Simulation summary

formula, space group, case, method, remark, result, observed
CaCN2, R-3m, -, MACE-MPA-0 (machine-learned potential), -, cell volume per atom 15.1 Å³ per atom, volume 14.54 Å³/atom (diffraction)
TiZrN2, P4/mmm, "(110)-oriented surface, 4.4-Å-thick slab", DFT-r2SCAN, -, average distance from each atom to its closest neighbor 2.115 Å; slab thickness between the outermost nuclei 2.266 Å; minimum nearest-neighbour distance 2.067 Å, -
ThCu2H2, P6/mmm, "neutral H vacancy, 30 atoms per supercell", DFT-r2SCAN, -, electronic density of states near the Fermi level (within about 0.4 eV) 0.461 states/eV per atom, -
open-framework Si (Si24), Cmcm, "(001) surface, 19.0 Å film, hydrogen-capped", DFT-PBE, doubtful: it includes the strain energy of another functional's geometry, surface energy referenced to the bulk and molecular H2 0.072 J m⁻², -
zinc-blende InSb, F-43m, "(110) surface, 13.8 Å film", DFT-r2SCAN, -, valence band maximum below the vacuum level 4.73 eV, "ionisation energy 4.77 eV (single crystal, (110) face, 300 K, p-type, 5e14 cm-3, photoelectric emission)"
Mg3ZnSn2O8, R-3m, -, rigid-ion Morse (force field), -, modulus of rigidity (Hill average) 49.19 GPa; VRH Young's modulus 133.1 GPa; highest Gamma-point phonon wavenumber of the calculated cell 833.0 cm-1; Zn2SnO4–Mg2SnO4 mixing energy (Fd-3m endmembers as reference) 0.674 meV/atom; Poisson's ratio (Voigt–Reuss–Hill average) 0.353; longitudinal wave speed cL in a polycrystal 6.452 km s⁻¹, -
B27 TiSi, -, "(010)-oriented surface, 7.3-Å-thick slab", DFT-PBEsol, -, electronic density of states near the Fermi level (within about 0.2 eV) 0.708 states/eV per atom, -
Ge3Si11, R3m, "neutral Ge vacancy (next to 3 Ge and 1 Si), 42-atom cell, Ge-rich", DFT-PBE, doubtful: it includes the strain energy of another functional's geometry, defect formation enthalpy ΔHf 1.49 eV, -
Sc3C2F, P-3m1, "(11-20)-oriented surface, 5.0-Å-thick slab", DFT-PBEsol, -, specific surface energy 2.38 J m⁻², -
Ta6CN2, P312, "neutral N vacancy (site 2 of 2), 27 atoms per supercell", DFT (LDA), -, electronic density of states near the Fermi level (within about 0.4 eV) 0.381 states/eV per atom, -
AgAlTe2, Pm, "Cd-for-Ag substitution (site 3 of 4), 25% Cd doping", r2SCAN+D3(BJ), -, electronic density of states near the Fermi level (within about 0.4 eV) 0.431 states/eV per atom, -
delafossite CuInO2, -, -, HSEsol, -, computed electronic band gap 1.52 eV, -